Computed values

[DFT-r2SCAN] tetragonal SrNi2B2C (space group I4/mmm, tetragonal): volume per atom = 11.6 Å3/atom
[r²SCAN+rVV10] NiSeI (space group Pmmn): volume per atom = 24.6 Å3/atom
[DFT-r2SCAN] hexagonal Pt2ZrIn (space group P63/mmc, hexagonal): volume per atom = 18.7 Å3/atom
[r²SCAN+rVV10] NaAgMgTe2 (space group P3m1): volume per atom = 27.8 Å3/atom
[DFT-r2SCAN] OsSi4P4 (space group P1): volume per atom = 16.9 Å3/atom
[DFT-r2SCAN] cubic Nb12AlGe2Sb (space group Fm-3, cubic): volume per atom = 17.5 Å3/atom
[DFT-r2SCAN] rhombohedral Ca2Ga2Te (space group R-3m, rhombohedral): volume per atom = 26.6 Å3/atom
[DFT-r2SCAN] orthorhombic ScRuB2 (space group Pnma, orthorhombic): volume per atom = 11.2 Å3/atom
[DFT-r2SCAN] cubic pyrochlore Ca2Nb2O7: volume per atom = 12.9 Å3/atom [observed: volume = 12.56 Å³/atom (diffraction)]
[r²SCAN+rVV10] monoclinic Ta2O5 (space group C2, monoclinic): volume per atom = 10.9 Å3/atom [observed: Ta2O5 (Pmmm): volume = 12.73 Å³/atom (diffraction)]
[DFT-r2SCAN] tetragonal LiAlSnSe4 (space group I-4, tetragonal): volume per atom = 26.8 Å3/atom
[DFT-r2SCAN] Bi2(CO3)2(SO4) (space group P-421m): volume per atom = 15.4 Å3/atom
[DFT-r2SCAN] YPaPoO6 (space group Cmcm): volume per atom = 13.1 Å3/atom
[r²SCAN+rVV10] trigonal NaAgSc2O4 (space group P-3m1, trigonal): volume per atom = 12.6 Å3/atom
[r²SCAN+rVV10] monoclinic SrCuSbOS2 (space group P21/m, monoclinic): volume per atom = 18.9 Å3/atom
[r²SCAN+rVV10] orthorhombic CaBeSi2 (space group Cmcm, orthorhombic): volume per atom = 16.8 Å3/atom
[DFT-r2SCAN] triclinic BaUO2Br5F (space group P1, triclinic): volume per atom = 32.2 Å3/atom
[DFT-r2SCAN] orthorhombic AgF (space group Cmcm, orthorhombic): volume per atom = 14.1 Å3/atom [observed: AgF (Fm-3m): volume = 14.89 Å³/atom (diffraction)]
[r²SCAN+rVV10] CsAu3Te2 (space group P-3m1): volume per atom = 33.3 Å3/atom
[DFT-r2SCAN] rhombohedral Bi2SnSe4 (space group R3m, rhombohedral): volume per atom = 30.6 Å3/atom
[r²SCAN+rVV10] tetragonal AgBiSe2 (space group I41/amd, tetragonal): volume per atom = 24.6 Å3/atom [observed: AgBiSe2 (R-3m): volume = 24.77 Å³/atom (diffraction)]
[DFT-r2SCAN] tetragonal BaAu4Cd2 (space group I4/mmm, tetragonal): volume per atom = 22.0 Å3/atom
[DFT-r2SCAN] tetragonal BaIn2Te4 (space group I422, tetragonal): volume per atom = 38.6 Å3/atom
[r²SCAN+rVV10] orthorhombic Li2BeF4 (space group Pnma, orthorhombic): volume per atom = 12.3 Å3/atom [observed: Li2BeF4 (R-3): volume = 10.82 Å³/atom (diffraction)]
[DFT-r2SCAN] CaLaSi4 (space group P6/mmm): volume per atom = 20.9 Å3/atom
[rev-vdW-DF2] tetragonal Na2PtBr4 (space group I4/m, tetragonal): volume per atom = 28.6 Å3/atom
[DFT-r2SCAN] tetragonal AcAgBi2 (space group P4/nmm, tetragonal): volume per atom = 30.6 Å3/atom
[r²SCAN+rVV10] tetragonal Rb2LuInF6 (space group I4/m, tetragonal): volume per atom = 19.5 Å3/atom
[DFT-r2SCAN] orthorhombic Ca3ErGa2 (space group Pmc21, orthorhombic), NSP calculation: volume per atom = 27.6 Å3/atom
[DFT-HSE06] Ba2Pb2Al2O7 (space group P-3m1): volume per atom = 16.9 Å3/atom
[r²SCAN+rVV10] rhombohedral BaSi2 (space group R-3m, rhombohedral): volume per atom = 27.8 Å3/atom [observed: BaSi2 (P-3m1): volume = 25.20 Å³/atom (diffraction)]
[r²SCAN+D4] monoclinic YO(OH): volume per atom = 10.9 Å3/atom